r2SCAN+rVV10 run on monoclinic Zn(OH)₂ (#14) finished: V/N = 7.8 Å³/atom [measured: Zn(OH)2 (P212121): volume 10.69 Å³/atom (diffraction)]
r2SCAN run on monoclinic Na₂Y(CO₃)₂(OH) (#15) finished: V/N = 11.5 Å³/atom
r2SCAN run on orthorhombic Dy₂Ni₃B₆ (#65) finished: V/N = 10.4 Å³/atom
r2SCAN+rVV10 run on tetragonal HgBeO₂ (#131) finished: V/N = 11.9 Å³/atom
r2SCAN+rVV10 run on triclinic Th₄H₃(NH₂)N₄ (#1) finished: V/N = 13.7 Å³/atom
r2SCAN run on ZnAlF5 (Cmcm) finished: V/N = 11.4 Å³/atom
r2SCAN run on ZrNi (Pm-3m), no spin finished: V/N = 16.3 Å³/atom [measured: ZrNi (Cmcm): volume 16.65 Å³/atom (diffraction)]
r2SCAN run on hexagonal WC (P-6m2) finished: V/N = 10.4 Å³/atom [measured: volume 10.38 Å³/atom (300 K, diffraction)]
r2SCAN+rVV10 run on orthorhombic NpO₃F (#71) finished: V/N = 14.5 Å³/atom
r2SCAN run on Ca2CuAsF2 (P63/mmc) finished: V/N = 17.1 Å³/atom
vdW-DF3-opt2 run on monoclinic ordered Sn₀.₅Ge₀.₅O (#4) finished: V/N = 17.6 Å³/atom
r2SCAN run on orthorhombic SrLuPd₂Ag (#59) finished: V/N = 22.4 Å³/atom
r2SCAN run on Cs4Al2O5 (P-3m1) finished: V/N = 21.1 Å³/atom
r2SCAN+rVV10 run on monoclinic Mg(ClO₄)₂·4H₂O (#12) finished: V/N = 10.3 Å³/atom [measured: volume 10.97 Å³/atom (348 K, diffraction)]
PBEsol run on orthorhombic Y₂Ir₂Al (#71) finished: V/N = 19.7 Å³/atom
r2SCAN+rVV10 run on CuThNS (P4/nmm) finished: V/N = 16.6 Å³/atom
r2SCAN run on tetragonal Rb₃CaH₅ (#123) finished: V/N = 22.8 Å³/atom
r2SCAN run on rhombohedral Ca₃Be₂As₂S₂ (#166) finished: V/N = 20.0 Å³/atom
r2SCAN run on monoclinic ZnTiV₂O₈ (#12) finished: V/N = 12.1 Å³/atom
r2SCAN+rVV10 run on orthorhombic SrYO₂Cl (#63) finished: V/N = 20.1 Å³/atom
r2SCAN run on tetragonal MgTi₂Rh (#129) finished: V/N = 17.2 Å³/atom
r2SCAN run on monoclinic NiRuGe₂ (#4) finished: V/N = 13.4 Å³/atom
r2SCAN+rVV10 run on orthorhombic ScIrBi (#63) finished: V/N = 22.3 Å³/atom
r2SCAN run on rhombohedral CaPtH₆ (#166) finished: V/N = 9.3 Å³/atom